| compound | space group | case | theory | remark | result | experimental value |
|---|---|---|---|---|---|---|
| wurtzite gallium arsenide | No. 186 | - | DFT (r2SCAN) | - | crystal density 5.279 g/cm³; average nearest-neighbour interatomic distance 2.451 Å; length of lattice vector a 3.993 Å; c 6.589 Å; average distance from the Ga site to its 4 nearest neighbors 2.454 Å | a = 3.989, c = 6.564 Å (powder); GaAs (cubic, F-43m): density 5307 kg/m³ (single crystal) |
| TaNi5 | C2/m | - | DFT (r2SCAN) | - | crystal density 11.43 g/cm³; average nearest-neighbour interatomic distance 2.489 Å; length of lattice vector a 8.066 Å; b lattice parameter 3.541 Å; c 5.104 Å; conventional-cell β 109.0 degrees | - |
| NbGa | Cmcm | - | DFT (r2SCAN) | - | crystal density 8.196 g/cm³; average nearest-neighbour interatomic distance 2.539 Å; length of lattice vector a 3.544 Å; b lattice parameter 9.926 Å; c 3.746 Å; average distance from the Nb site to its 11 nearest neighbors 2.909 Å | - |
| gold (Au) | - | +1.5% axial strain in the [001] direction | DFT (r2SCAN) | doubtful: the k-mesh, or the interpolation on it, may be too coarse | crystal density 18.65 g/cm³; ⟨ε<sub>⊥</sub>⟩ -0.718 % | unstrained Au (fc cubic, Fm-3m): density 19.3 g/cm³ (293 K) |